Calculations on NaFePtO4 (P21/c, No. 14) with r2SCAN+U yield a computed minimum direct band gap of 1.72 eV. Calculations on MgBe2AlN3 (R3m, No. 160) with HSE06 yield a computed minimum direct band gap of 6.53 eV, a calculated density of 3.38 g/cm³ and an energy relative to competing phases of 81 meV/atom. With PBEsol, we obtain for La2ZnSiO6 (P-1, No. 2) a computed minimum direct band gap of 3.60 eV. Calculations on InAlP2 (Pna21) with HSEsol yield a computed minimum direct band gap of 2.44 eV, a computed SOC-corrected band gap of 2.42 eV, a calculated density of 3.77 g/cm³ and an energy relative to competing phases of 2 meV/atom. In experiments on Al0.5In0.5P (alloy, F-43m), the smallest direct gap is 2.61 eV (film, 6e+17 carriers per cm³, p-type cladding layer in laser structure, photoreflectance) and the smallest direct gap is 2.69 eV (film, 5 K). Calculations on Ga2HfS4 (P3m1, No. 156) with HSE06 yield a computed minimum direct band gap of 2.36 eV. With HSE06, we obtain for Se2O5 (P21/c, No. 14) a computed minimum direct band gap of 4.70 eV. Calculations on chalcopyrite CdSnP2 (I-42d, No. 122) with HSE06 yield a computed minimum direct band gap of 1.20 eV and a computed SOC-corrected band gap of 1.19 eV. Experiment gives CdSnP2 (I-42d) a band gap of 1.17 eV (chalcopyrite, direct, lowest interband transition A). Calculations on ZnBi2 (P41212, No. 92) with HSE06 yield a computed minimum direct band gap of 0.53 eV, a calculated density of 7.55 g/cm³ and an energy relative to competing phases of 68 meV/atom. Calculations on NaSbO2 (Pca21, No. 29) with HSE06 yield a computed minimum direct band gap of 4.23 eV. With r2SCAN, we obtain for Na3(CN2)(N3) (Cm, No. 8) a computed minimum direct band gap of 3.05 eV. Calculations on β-GaSe with r2SCAN+D4 yield a computed minimum direct band gap of 1.45 eV. When it is measured, the smallest direct gap is 1.97 eV (powder, diffuse reflectance). Calculations on LuInS2 (R-3m, No. 166) with HSE06 yield a computed minimum direct band gap of 2.55 eV.